r2SCAN run on rhombohedral ordered Sn0.25Si0.75 (space group R3m, rhombohedral), uniaxial strain ∥ [11-20]: +1.5% finished: volume = 24 Å^3/atom
PBE run on monoclinic Ga6P4AsSb (space group Cm, monoclinic) finished: volume = 23 Å^3/atom
rev-vdW-DF2 run on orthorhombic hydrogen (H) (space group Cmmm, orthorhombic) (remark: doubtful) finished: volume = 14 Å^3/atom
revPBE run on orthorhombic germanium oxide (GeO2) (space group C2221, orthorhombic) finished: volume = 17 Å^3/atom; vs experimental value: GeO2 (P42/mnm): volume = 9.26 Å³/atom (diffraction)